DFT results

We ran r²SCAN on Al2SiTe in I-42d and found that its mean atomic volume is 26.4 A^3/atom.
We ran GGA-PBEsol on chalcopyrite MgSiN₂ (+3% uniaxial strain along [110]) and found that its mean atomic volume is 10.7 A^3/atom.
We ran r²SCAN on HfZrN₂O in I4mm (at 3 GPa) and found that its mean atomic volume is 17.2 A^3/atom.
We ran HSE on gamma-CsPbI3 in Pnma (-0.8% uniaxial strain along [100]) and found that its mean atomic volume is 47.4 A^3/atom. Experimentally, unstrained CsPbI3 (Pnma) has a volume of 47.46 Å³/atom (295 K, diffraction).
We ran r2SCAN+rVV10 on Ta₂MoCo in P4/mmm and found that its mean atomic volume is 15.3 A^3/atom.
When Cs₂KInBr₄ in P2/m is calculated with PET-OMAD-S (machine-learned potential), the mean atomic volume is 40.1 A^3/atom.
We ran vdW-DF-C09 on TiPd₅P in P4/mmm and found that its mean atomic volume is 14.7 A^3/atom.
When PdSn₂ in Fm3̄m is calculated with GGA-PBEsol, the mean atomic volume is 22.3 A^3/atom. In the lab, PdSn2 (I41/acd) shows a volume of 21.37 Å³/atom (diffraction).
We ran r²SCAN on Ca₃MgAg₅La₃ in Imm2 and found that its mean atomic volume is 27.0 A^3/atom.
When Au₂SiBi₂ in P2₁/m is calculated with r²SCAN, the mean atomic volume is 25.1 A^3/atom.
When Hf₃VCN₂ in I4mm is calculated with HSEsol, the mean atomic volume is 12.4 A^3/atom.
When Ga₂PN in P3m1 is calculated with r²SCAN, the mean atomic volume is 15.6 A^3/atom.